Simulation summary

We ran DFT-PBE on the (100) surface of scandium aluminate in C2/m (slab thickness = 18.5 Å) and found that its ionization energy is 6.49 eV. When Pt_{Fe} (site 2 of 3) in Fe5Co2Ni3 in P2/m (20% Pt doping) is calculated with SCAN, the density of states within about 0.4 eV of the Fermi level is 0.742 states/eV per atom, the spin polarisation near the Fermi level is -59.00 %, the net spin moment of the cell is 17.23 μB and the largest spin moment on one atom is 2.971 μB. When a 2D form of vanadium disulfide in P-3m1 (N = 3 layers) is calculated with DFT (LDA), the cleavage energy is 0.31 J/m2. When Cr substituting for Mo (site 1 of 4) in Mo4S7Se in Cm (12.5% Cr) is calculated with r2SCAN+D3(BJ) (remark: doubtful), the calculated widest gap near the Fermi level is 0.569 eV and the calculated gap between filled and empty levels is 0.569 eV. When neutral V_{Al} in potassium tetrafluoroaluminate in P4/mbm (supercell of 24 atoms) is calculated with DFT-PBEsol, the net spin moment of the cell is 3 μB and the largest spin moment on one atom is 0.618 μB. When As_{S} in a sheet of TiSSe (14.3% As doping) is calculated with DFT-PBE, the height between the outermost atoms is 3.187 Å, the mean distance from the doped site to its 3 nearest neighbours is 2.519 Å and the change in area per atom is -0.453 %. We ran DFT (LDA) on the (010) surface of LiMg2Sn in Cm (slab thickness = 4.9 Å) and found that its surface energy is 0.69 J/m2. We ran r2SCANh on the (001) surface of monoclinic InGaO3 (slab thickness = 17.7 Å) and found that its ionization energy is 7.32 eV. We ran PET-MAD-S 1.6 (machine-learned potential) on P_{Ge} in ordered Sn0.125Ge0.125Si0.75 in P-42m (1 in every 4 substituted) and found that its substitution energy is 0.15 eV. We ran r2SCAN+rVV10 on the (11-20) surface of Zr2Rh2BiSb in R3m (slab thickness = 9.0 Å) and found that its electron affinity is 3.84 eV. When Cl_{O} (next to 3 Mg and 2 Zn) in ordered Mg0.5Zn0.5O in P-6m2 (1 in every 16 substituted) is calculated with DFT-PBEsol, the calculated widest gap near the Fermi level is 1.085 eV and the calculated gap between filled and empty levels is 0.000 eV. As measured, Mg0.5Zn0.5O (alloy, P63mc) has a band gap of 4.5 eV (film). When a neutral F vacancy (3-fold site) in MgF2 in Imma (24-atom cell, F-rich) is calculated with SevenNet-l3i5 (machine-learned potential), the formation energy is 6.52 eV. When the (11-20) surface of ordered Hg0.5Mg0.5Te in R3m (slab thickness = 6.9 Å) is calculated with DFT (LDA), the ionization energy is 5.46 eV. We ran GW (G0W0@PBE) on InAlO3 in R32 and found that its calculated band gap is 3.94 eV. When NbS2Br2 in C2/m is calculated with PBE+D3(BJ), the volume is 23.9 Å³/atom. When the (010) surface of PtPdGeSi in P21/m (slab thickness = 5.4 Å) is calculated with DFT-PBEsol, the mean distance to the nearest neighbour is 2.393 Å, the distance between the film's outermost nuclei is 3.620 Å and the shortest distance between two atoms is 2.346 Å.